Computed values

Within MACE-MPA-0 (machine-learned potential), Ge2 Pb1 Se1 Te2 (I4/mmm) is found to have a mean atomic volume of 28.3 Å³ per atom. Within PET-OMAD-S (machine-learned potential), LiVSe2 (R3m) (+0.75% biaxial strain in the (0001) plane) is found to have a mean atomic volume of 16.5 Å³ per atom. Cr1 V7 (I4/mmm) was studied in GGA-PBEsol, where its mean atomic volume equals 12.7 Å³ per atom. zirconium diiodide (R-3) was studied in r2SCAN+D3(BJ), where its mean atomic volume equals 34.1 Å³ per atom. As measured, ZrI2 (P21/m) has a volume of 31.61 Å³/atom (diffraction). Hf3SnC4 (Pm) was studied in r²SCAN, where its mean atomic volume equals 13.9 Å³ per atom. Ir1 O4 Ru1 (Pmn2_1) (+1.2% biaxial strain in the (001) plane) was studied in GGA-PBEsol, where its mean atomic volume equals 10.5 Å³ per atom. Pb2 S3 Zn1 (Immm) was studied in r²SCAN, where its mean atomic volume equals 23.1 Å³ per atom. Within PET-OMat-S (machine-learned potential), Cu7 Ru1 (Fm-3m) is found to have a mean atomic volume of 12.2 Å³ per atom. Within PET-MAD-S 1.6+D3(BJ) (machine-learned potential), aluminum monotelluride (C2/m) is found to have a mean atomic volume of 31.6 Å³ per atom. Within WC, Ca1 Cd2 S3 (C2/m) is found to have a mean atomic volume of 20.7 Å³ per atom. lithium superoxide (Pa-3) (at 5 GPa) was studied in GGA-PBEsol, where its mean atomic volume equals 8.4 Å³ per atom. As measured, LiO2 (Fm-3m) at ambient pressure has a volume of 8.59 Å³/atom (diffraction). CuBSeS (P-4) was studied in r²SCAN, where its mean atomic volume equals 15.4 Å³ per atom.